{"compound": "Y₂MoO₆ (yttrium molybdenum oxide)", "space_group": "Ccce", "method": "r2SCANh", "calculated Eg (direct) [eV]": 3.486}
{"compound": "SbTeSe₄", "space_group": "P2/m", "method": "r2SCAN+D3(BJ)", "volume [Å3/atom]": 26.9}
{"compound": "CdScSbS", "space_group": "R3m", "system": "lattice parameters set to CdInSbS values", "method": "MACE-MPA-0 (machine-learned potential)", "Hill-averaged shear modulus GH [GPa]": 7.86, "Hill Young's modulus EH [GPa]": 21.73, "elastic stiffness constant C11 [GPa]": 40.99, "elastic stiffness constant C12 [GPa]": 24.46, "elastic stiffness constant C13 [GPa]": 25.27, "elastic stiffness constant C33 [GPa]": 45.52}
{"compound": "D022-MgAl₃", "method": "MS-B86bl", "average DOS within approximately ±0.2 eV of the Fermi level [states/eV per atom]": 0.384, "average Fermi velocity [10⁵ m/s]": 12.25}
{"compound": "Mn-Co-Pt-Ni compound Mn₃Co₃Pt₂Ni₂", "space_group": "P4mm", "method": "MACE-MPA-0 (machine-learned potential)", "volume [Å3/atom]": 12.5}
{"compound": "ordered Hg₀.₂₅Zn₀.₇₅S", "space_group": "P3m1", "system": "(0001) biaxial strain, ε = +1%", "method": "TASK", "electron effective mass [m0]": 0.24}
{"compound": "Y-Ga compound YGa", "space_group": "Cmcm", "system": "uniaxial [100] strain of +2%", "method": "r²SCAN", "lattice constant a [Å]": 4.425, "b-axis lattice constant [Å]": 10.81, "lattice constant c [Å]": 4.035, "ρ [g/cm^3]": 5.460, "mean nearest-neighbor separation [Å]": 2.833, "d_min(Ga–first shell) [Å]": 2.597, "measured": "YGa (Cmcm): a = 4.302, b = 10.86, c = 4.073 Å (diffraction, on the paper's own axes)"}
{"compound": "La₃NdTe₄Cl₄", "space_group": "P1̄", "method": "PET-OMat-S (machine-learned potential)", "volume [Å3/atom]": 28.5}